Calculated properties

compound  space group  case  functional  remark  volume [Å³/atom]  observed
In₂Te  C2/m, #12  -  LDA  doubtful  28  -
LaNbO4  I41/a  -1.5% uniaxial strain along [001]  SOGGA  -  14  unstrained LaNbO4 (C2/c): volume = 13.95 Å³/atom (diffraction)
L12 TaRh3  Pm-3m  -  HSE06  -  14  volume = 14.38 Å³/atom (diffraction)
BiBaRb  P6₃/mmc, #194  -  PBEsol  -  41  -
Zn₅Ti  Cmmm, #65  -  HSE06  -  15  -
CaGeF₆  R3̄, #148  -  SevenNet-0 (machine-learned potential)  -  16  -
TiSSe  P3̄m1, #164  -  rVV10  -  21  -
PtRu₅  P6̄m2, #187  -  MACE-MPA-0 (machine-learned potential)  -  14  -
V₂Hf₂CN₂  Imm2, #44  -  LDA  -  11  -
RbNaMg2P2  P4mm  -  PBEsol  -  25  -
Rb₄Br₃I  Cmmm, #65  -  HSE06  -  45  -
Cs2AgTlCl6  Fm-3m  -  SevenNet-l3i5+D3(BJ) (machine-learned potential)  -  30  -
MoPd4  I4/m  +1% biaxial strain in the (001) plane  MEAM (force field)  -  15  -
Al₃CuP₂Se₂  P4̄m2, #115  (001)-plane biaxial strain: -1%  r2SCAN  -  21  -
Al₂GaInP₄  Cm, #8  (001)-plane biaxial strain: -4.5%  GFN1-xTB (tight binding)  -  22  -
ScHfIr2  P4/mmm  -  PBEsol  -  17  -
TaS2  R-3m  -1.6% uniaxial strain along [1-100]  HSE06+D3(BJ)  -  18  unstrained TaS2 (Fmm2): volume = 35.06 Å³/atom (diffraction)
GaTi₂P  Cmcm, #63  -  PET-OMat-S (machine-learned potential)  -  16  -
In₄Se₃S  Pm, #6  -  r²SCAN+D3(BJ)  -  29  -
B₇P₂N₃Sb₂  R3m, #160  -  PBEsol  -  11  -
TiW₃N₄  Pm, #6  -  r2SCAN  -  11  -
AgTaHf  P4/nmm, #129  -  HSE06  -  19  -
AlScN₂  P4/mmm, #123  at 2 GPa  MACE-MPA-0+D3(BJ) (machine-learned potential)  -  10  -
RhTa  P4/mmm, #123  -  PBEsol  -  15  -